First-principles data

According to r2SCAN+rVV10, ScPrS3 (Pnma) has an average volume per atom of 22 Å³ per atom.
At the r2SCAN meta-GGA level, Ta2Hf3Ge2As2 (Pnma) shows an average volume per atom of 18 Å³ per atom.
According to DFT (PBEsol), MoVC (Pna2_1) has an average volume per atom of 11 Å³ per atom.
According to r2SCAN+rVV10, Sn11AlPt12Te12 (P1) has an average volume per atom of 23 Å³ per atom.
According to r2SCAN+rVV10, SrPdCu (Imma) has an average volume per atom of 19 Å³ per atom.
According to r2SCAN meta-GGA, Zr4Si3As4Te (Pmm2) has an average volume per atom of 19 Å³ per atom.
According to HSE06 hybrid DFT, alpha-FePO4 (P3121) has an average volume per atom of 15 Å³ per atom. Experiment gives FePO4 (P3121) a volume of 13.62 Å³/atom (173 K, diffraction).
According to r2SCANh, Sn8Zn8Cu15NaS32 (P-4) has an average volume per atom of 20 Å³ per atom.
According to r2SCAN meta-GGA, Al6IrNb14C7 (P6_3/m) has an average volume per atom of 15 Å³ per atom.
At the r2SCAN meta-GGA level, Au4Ti4N3 (R-3m) shows an average volume per atom of 13 Å³ per atom.
At the r2SCAN meta-GGA level, Ta2Ti5Si2N10 (R-3m) shows an average volume per atom of 10 Å³ per atom.
At the r2SCAN+rVV10 level, V2AlO5 (Cmcm) shows an average volume per atom of 10 Å³ per atom.
At the r2SCAN+U level, MoK3O5 (I4/mcm) shows an average volume per atom of 18 Å³ per atom.
At the r2SCAN+U level, Cr3Tl2O12 (R-3) shows an average volume per atom of 17 Å³ per atom. In experiments on Cr3Tl2O12 (Pbcn), the volume is 14.35 Å³/atom (293 K, diffraction).
At the r2SCAN meta-GGA level, CaC2-type BaC2 shows an average volume per atom of 23 Å³ per atom.
At the r2SCAN meta-GGA level, Bi4Al8Pd9Ir3 (P-42m) shows an average volume per atom of 17 Å³ per atom.
At the r2SCAN meta-GGA level, ordered K1.2Li0.8BaMgH6 (P1) shows an average volume per atom of 14 Å³ per atom.
At the r2SCAN+rVV10 level, N3SO2F (Cc) shows an average volume per atom of 14 Å³ per atom.
At the r2SCAN+rVV10 level, BeZnTe2 (P-4m2) shows an average volume per atom of 25 Å³ per atom.
According to r2SCAN+rVV10, AgLaOTe (P4/nmm) has an average volume per atom of 22 Å³ per atom.
According to r2SCAN meta-GGA, AlPt2Fe3 (P2/m) has an average volume per atom of 14 Å³ per atom.
According to r2SCAN meta-GGA, Ga2In3KO8 (R-3m) has an average volume per atom of 12 Å³ per atom.
According to r2SCAN meta-GGA, Sr8O9 (C2/c) has an average volume per atom of 17 Å³ per atom.
According to r2SCAN meta-GGA, Ti8In3O4Te8 (P4/mmm) has an average volume per atom of 24 Å³ per atom.